Formula  Symmetry  Case  Method  Theoretical energy gap [eV]  expt.
(001) Bi$_2$SnBa$_2$ surface  Immm  15.3 Å film  HSE  0.00  -
(110) RuMoHf$_2$ surface  P4/mmm  11.4 Å film  HSEsol  0.00  -
HfTi3Ge2  Fmm2  -  HSE  0.00  -
Gd2Au2Sn  P4/mbm  (100) surface, 3.9 Å film  MS0  0.00  -
(010) ZnRb$_2$Ge surface  Cmcm  19.6 Å film  vdW-DF2  0.00  -
RhNiGe  F-43m  -  HSE  0.00  -
La4CoTe2  I4/mmm  -  PBEsol+DMFT  0.00  -
(100) AuPd$_2$Zr surface  I4/mmm  8.1 Å film  HSE  0.00  -
B$_3$P$_2$N  Cmcm  -  GW (G0W0 from HSE06)  0.57  -
(100) Al$_2$Ga$_3$InAs$_6$ surface  C2  6.1 Å film  r2SCAN+D3(BJ)-ATM  0.65  -
Pt$_4$Rh  -  slab cut parallel to the (110) plane, about 9 Å thick ({210} on the underlying cubic axes), with Ni for the outermost Pt  GGA-PBEsol  0.00  -
(100) Al$_5$Co$_2$Ta surface  I4/mmm  7.8 Å film  HSE03  0.00  -
VCl$_3$  P$\bar{3}$1m  isolated sheet, 2 layers  HSE06+D3  2.57  VCl3 (R-3): band gap = 2.08 eV (film, 1 layer, 4.3 K, scanning tunnelling spectroscopy)
AgBS$_2$  -  slab cut parallel to the (001) plane, about 9 Å thick (on the ordered crystal's own axes)  HSE12  3.09  -
PdNiPt$_8$La$_2$  P$\bar{6}$m2  -  HSE  0.00  -
KFeCl4  P21/c  (001) surface, 4.9 Å film  HSEsol  3.76  -